Computed values

Compound, Space group, Case, Method, Remark, Result, measured
α-cristobalite SiO2, P43212, -, PBEsol, -, modulus of rigidity (Hill average) 39.78 GPa; E_VRH 61.47 GPa; single-crystal elastic constant C11 52.49 GPa; single-crystal elastic constant C12 3.11 GPa; single-crystal elastic constant C13 -7.00 GPa, "shear modulus = 39.1 GPa (Hill average of Brillouin-scattering elastic constants), Young's modulus = 65.2 GPa (low cristobalite), C11 = 59.4 GPa (single crystal, Brillouin scattering), C12 = 3.8 GPa (single crystal, Brillouin scattering), C13 = -4.4 GPa (Brillouin scattering)"
trigonal Cs₆Te₂SeS, "P3, No. 143", -, r2SCAN, without LO-TO splitting, highest phonon wavenumber at q = 0 (without LO–TO splitting) 367 1/cm, -
Sr2Ir2CdSi, P4mm, -, OFR2, -, cell volume per atom 23.9 Å^3/atom, -
Zr2CuZn, P4/mmm, -, TPSS, -, density of electronic states g(E) within roughly 0.2 eV on either side of the Fermi level 0.956 states/eV per atom; average band velocity magnitude at E_F 2.518 10⁵ m/s, -
ScSb, P63/mmc, at 2 GPa, PBEsol, -, in-plane ρλ product 32.43 10⁻¹⁶ Ω m²; ρ_0 × λ (∥ c) 51.37 10⁻¹⁶ Ω m², -
tetragonal Au₂CdSiS₄, "I4̄2m, No. 121", -, r2SCAN, -, conduction-band effective mass 0.11 mₑ, -
rhombohedral KTlO₂, "R3̄m, No. 166", -, PBEsol, without LO-TO splitting, highest phonon wavenumber at q = 0 (without LO–TO splitting) 415 1/cm, -
La2PdSi3, Pmm2, -, PET-MAD-S 1.6 (machine-learned potential), -, incompressibility 75 GPa, -